Computed values

GGA-PBE predicts that trigonal InAlN₂ (#156) (+3.6% shear deformation between [11̄00] and [0001]) (remark: doubtful: the gap is so narrow that the bands may be inverted) has an electron effective mass m* of 0.12 m_0.

SevenNet-0 (machine-learned potential) gives trigonal Ga₅AlPAs₅ (#156) (+1% [11̄00] uniaxial strain) an energy difference ΔE with respect to the unstrained lattice of 0.550 meV/atom and a uniaxial stress (+ tensile, − compressive) of 0.759 GPa.

PBE+D3(BJ) gives hexagonal SnSSe (#186) a minimum optical phonon frequency ω_min at the Γ point (imaginary modes negative) of 27.15 cm^-1.

revPBE predicts that FeCo2Ni (P4mm) (on the lattice of FeCo2Pd) has a density of states within about 0.2 eV of the Fermi energy of 0.945 states/eV per atom, an average band velocity magnitude at EF of 3.106 10⁵ m/s, a spin polarization ratio near the Fermi energy of -62.84 % and a largest atomic spin magnetic moment of 2.800 Bohr magnetons.

GGA-PBEsol gives monoclinic Pb₂MnS₃ (#12) (under biaxial strain of +1.6% in the (100) plane) a volume per atom of 22.5 Å³/atom.

HSE06@PBE gives monoclinic Al₆P₃As₂Sb (#5) (+2.4% shear deformation between [010] and [001]) a calculated electronic band gap of 1.53 eV.

GGA-PBE gives orthorhombic SnHfSe₄ (#65) a density of states within about 0.2 eV of the Fermi energy of 0.172 states/eV per atom.

HSE predicts that TiZrS4 (P3m1) (+1.5% uniaxial strain along [11-20]) has a calculated direct gap Eg,dir of 1.093 eV.

r²SCAN predicts that TaWCo6 (P4/mmm) (on the lattice of TaWRu6) has a calculated electronic band gap of 0.00 eV.

PBE+D3(BJ) gives monoclinic SnMgO₂ (#11) a calculated electronic band gap of 1.72 eV.

SevenNet-l3i5+D3(BJ) (machine-learned potential) gives rhombohedral HgMgSeTe (#160) a minimum optical phonon frequency ω_min at the Γ point (imaginary modes negative) of 26.81 cm^-1.

rev-vdW-DF2 predicts that trigonal Ga₂YB₃As₆ (#156) (lattice parameters set to Ga₂InB₃As₆ values) has a mean NN distance of 2.289 Å and a mean Y-site bond distance (CN = 6) of 2.896 Å.

RPBE+D4 gives zinc-blende aluminum nitride a volume per atom of 10.3 Å³/atom. When AlN (P63mc) is measured, the volume is 10.43 Å³/atom (diffraction).

optB88-vdW gives orthorhombic LaInO₃ (lanthanum indate) (#74) (remark: doubtful: it includes the strain energy of another functional's geometry) an E − E(R3̄c) of -11.82 meV/atom.

SevenNet-l3i5 (machine-learned potential) predicts that tetragonal BaH₂GeO₄ (#122) has a volume per atom of 13.2 Å³/atom.

MACE-MPA-0 (machine-learned potential) gives Co3S4 (Fd-3m) (+0.75% biaxial strain in the (001) plane) (remark: without LO-TO splitting) a top zone-centre optical mode of 369 cm^-1. Experimentally, Co3S4 (cubic thiospinel, Fd-3m) has a highest zone-centre phonon of 389 cm⁻¹ (film, Raman spectroscopy).

GGA-PBE predicts that monoclinic Ag₂PdSn (#6) (lattice parameters set to Ag₂CuSn values) has a mean NN distance of 2.833 Å and a mean Pd-site bond distance (CN = 12) of 2.927 Å.

GGA-PBE predicts that hexagonal InAlTe₃ (#194) (remark: doubtful) has a density of states within about 0.2 eV of the Fermi energy of 0.130 states/eV per atom.

GGA-PBEsol gives rhombohedral Al₃Ni₂ (#166) (under biaxial strain of +2% in the (112̄0) plane) a calculated electronic band gap of 0.00 eV.

HSE06@PBE gives Cs3BiSbBr9 (P3m1) (+2.25% shear strain between [11-20] and [1-100]) a calculated direct gap Eg,dir of 2.768 eV.

rSCAN gives tetragonal ScSi₂TaO₈ (#119) ((110) plane strained biaxially by +1.5%, remaining dimensions unchanged) a calculated direct gap Eg,dir of 4.249 eV.

GGA-PBEsol gives MnCo4Ni3 (P-4m2) (+2% uniaxial strain along [001], other dimensions held) a magnetization M of 1.43 μB per atom.

LDA gives monoclinic TiSn₃S₄Se₄ (#12) a density of states within about 0.4 eV of the Fermi energy of 0.343 states/eV per atom.

rigid-ion Morse (force field) gives BaSrZr2O6 (Pmm2) (-1.5% uniaxial strain along [010]) (remark: doubtful) a volume per atom of 14.4 Å³/atom.

GGA-PBE predicts that WZ aluminum arsenide has a minimum optical phonon frequency ω_min at the Γ point (imaginary modes negative) of 70.62 cm^-1.

LDA (VWN) predicts that cubic Ti₃Mo (#225) has a calculated electronic band gap of 0.00 eV.

AM05+U predicts that antiferrodistortive STO (under biaxial strain of -1% in the (001) plane) has an energy difference ΔE with respect to the unstrained lattice of 2.656 meV/atom and a mean in-plane normal stress in the tension-positive convention of -3.302 GPa.

GGA-PBEsol predicts that an ultrathin sheet of CoO₂ (cobalt dioxide) (uniaxial strain εyy = +0.8%, y in-plane and ⊥ shortest lattice vector) has a workfunction of 7.60 eV.

r²SCAN predicts that cubic Ta₄InTe₄Se₄ (#216) has a volumetric mass density of 8.042 g/cm³, a mean NN distance of 2.608 Å, a cell parameter a of 11.12 Å and a mean In-site bond distance (CN = 4) of 2.702 Å.

GGA-PBEsol gives HTT lanthanum cuprate (under biaxial strain of +1.2% in the (110) plane) a density of states within about 0.2 eV of the Fermi energy of 0.152 states/eV per atom, an energy difference ΔE with respect to the unstrained lattice of 2.581 meV/atom and a mean in-plane normal stress in the tension-positive convention of 2.779 GPa.

GGA-PBEsol predicts that rhombohedral GaBSb₂ (#160) (remark: doubtful) has a density of states within about 0.2 eV of the Fermi energy of 0.066 states/eV per atom.

GGA-PBE predicts that tetragonal In₄GaPAs₄ (#107) has a density of states within about 0.2 eV of the Fermi energy of 0.564 states/eV per atom.